- TiSiO₄ (No. 152): r2SCAN calculated band gap 4.80 eV
- K2ZrSiO5 (Pnma): evGW0 calculated band gap 6.85 eV
- Pa₂GeAsTe₂ (No. 131): PBEsol calculated band gap 0.00 eV
- LiCaAgC4 (Cm): HSE06 calculated band gap 3.04 eV
- TaMn₄As₄F (No. 82): r2SCAN+rVV10 calculated band gap 0.90 eV
- SCl3 (C2/m): r2SCAN+D4 calculated band gap 1.73 eV
- Cu₂SiSe₂S (No. 9): HSE06 calculated band gap 1.75 eV
- Rb₂NaSbF₆ (No. 225): HSE06 calculated band gap 5.41 eV
- NO₂ (No. 186): r2SCAN+D4 calculated band gap 1.12 eV
- Mn₂Co₂Ga₃ (No. 139): r2SCAN calculated band gap 0.00 eV
- Cs4SnF6 (Imm2): rVV10 calculated band gap 3.17 eV
- Ba₂InO₃F (No. 129): r2SCAN calculated band gap 2.83 eV; vs measured: band gap 4.28 eV (powder, diffuse reflectance)
- Co₃Ni (No. 194): r2SCAN calculated band gap 0.00 eV
- ordered Rb₀.₅K₁.₅S (No. 224): an optimally tuned hybrid with spin-orbit coupling calculated band gap 4.61 eV
- Rb3YCl6 (P21/c): G0W0 with spin-orbit coupling calculated band gap 8.69 eV
- TaOCl₃ (No. 136): r2SCAN+rVV10 calculated band gap 3.40 eV
- Sr₂Lu₆O₁₁ (No. 63): HSE06 calculated band gap 3.03 eV
- LiSiBO4 (C2221): DD-r2SCANH calculated band gap 10.72 eV
- LaIrH₆ (No. 166): HSE06 calculated band gap 3.55 eV
- Ba₂SrSb₂ (No. 156): r2SCAN calculated band gap 0.71 eV
- Cu₄TiTe₄ (No. 38): HSE06 calculated band gap 0.00 eV
- scheelite LiErF₄: HSE06 (remark: 4f levels left out) calculated band gap 10.42 eV
- TiVO₃ (No. 161): r2SCAN+rVV10 calculated band gap 0.48 eV
- berlinite-type BPO₄: HSE06 calculated band gap 9.31 eV
- LiAuB₂S₅ (No. 20): r2SCAN calculated band gap 2.45 eV
- CaBe₂Si₂ (No. 139), nonmagnetic calculation: PBE calculated band gap 0.00 eV
- CaZrO3 (R3c): DD-r2SCANH with spin-orbit coupling calculated band gap 7.14 eV
- AgPSe₃ (No. 12): HSE06 calculated band gap 1.53 eV
- CrBO3 (R-3c): HSE06 calculated band gap 4.47 eV
- NaAlPCl₇ (No. 146): PBE calculated band gap 4.27 eV
- CoFe₃Sc₂O₈ (No. 44): r2SCAN+U calculated band gap 0.76 eV
- VTcB₂ (No. 38): r2SCAN calculated band gap 0.00 eV